Computed values

We ran PBE on monoclinic Ti₂MoFe [P2/m, #10] (uniaxially strained by -2% along [001]) and found that its DOS within ~0.2 eV of E_F is 1.120 states/eV per atom, its average v_F is 3.087 10⁵ m/s, its electron spin polarization in an energy window around E_F is -2.24 %, its max. atomic spin moment m_s is 0.726 Bohr magnetons, its elastic strain energy is 2.575 meV/atom and its longitudinal stress in uniaxial tension (+) or compression (−) is -2.770 GPa.
When ZrTi6PtSi8 [Pm] (+0.75% uniaxial strain along [001]) is calculated with PBEsol, the DOS within ~0.4 eV of E_F is 0.516 states/eV per atom, the elastic strain energy is 0.241 meV/atom and the longitudinal stress in uniaxial tension (+) or compression (−) is 0.769 GPa.
We ran PBEsol on orthorhombic Cd₂HgF₆ [Immm, #71] and found that its length of lattice vector a is 3.850 Å, its unit-cell parameter b is 5.453 Å, its c is 11.55 Å, its mass per unit volume is 7.388 g cm⁻³ and its nearest-neighbor distance averaged over all atoms is 2.342 Å.
When rhombohedral Ge₇Si₃ [R3m, #160] (-3% (0001) biaxial strain) is calculated with PBEsol, the length of lattice vector a is 3.845 Å, the c is 49.20 Å, the mass per unit volume is 4.688 g cm⁻³, the nearest-neighbor distance averaged over all atoms is 2.381 Å, the shortest Si nearest-neighbour distance is 2.351 Å and the distance from silicon to the furthest atom in its first coordination sphere is 2.404 Å.
We ran MACE-MPA-0 (machine-learned potential) on trigonal Ti₃Mo₃Al₂C₄ [P3m1, #156] (remark: without LO-TO splitting) and found that its highest-frequency Γ mode without LO–TO splitting is 662 cm-1.
We ran optB88-vdW on fluorite-type LaH2 [Fm-3m] and found that its average volume per atom is 15.0 A^3/atom. When LaH2 (Fm-3m) is measured, the volume is 15.00 Å³/atom (diffraction).
When cinnabar HgTe is calculated with PBE0@PBE, the calculated energy band gap is 1.71 eV. Experiment gives HgTe (phase not stated) a band gap of 0.0 eV (zero-gap material).
When tetragonal B₂AsSb [P4̄m2, #115] (-1% (001) biaxial strain) is calculated with r²SCAN (remark: without LO-TO splitting), the highest-frequency Γ mode without LO–TO splitting is 692 cm-1.
When orthorhombic Mg₅ZnSe₆ [Cmmm, #65] is calculated with PBEsol (remark: doubtful), the electron effective mass is 0.19 m0.
When tetragonal MgHg₃SeTe₃ [P4/mmm, #123] is calculated with MACE-MPA-0 (machine-learned potential), the G_VRH is 15.94 GPa, the polycrystalline Young's modulus (Hill) is 42.67 GPa, the single-crystal elastic constant C11 is 69.35 GPa, the single-crystal elastic constant C12 is 31.16 GPa, the single-crystal elastic constant C13 is 31.06 GPa and the single-crystal elastic constant C33 is 71.16 GPa.
When orthorhombic Ge₂CTe₆ [C222, #21] is calculated with MACE-MPA-0 (machine-learned potential), the average volume per atom is 41.2 A^3/atom.
We ran PET-OMat-S (machine-learned potential) on 2H-Ge (+2.4% (101̄0) biaxial strain) (remark: without LO-TO splitting) and found that its highest-frequency Γ mode without LO–TO splitting is 268 cm-1. As measured, unstrained Ge (4-layer polytype, P63/mmc) has a highest zone-centre phonon of 299 cm⁻¹ (powder, Raman).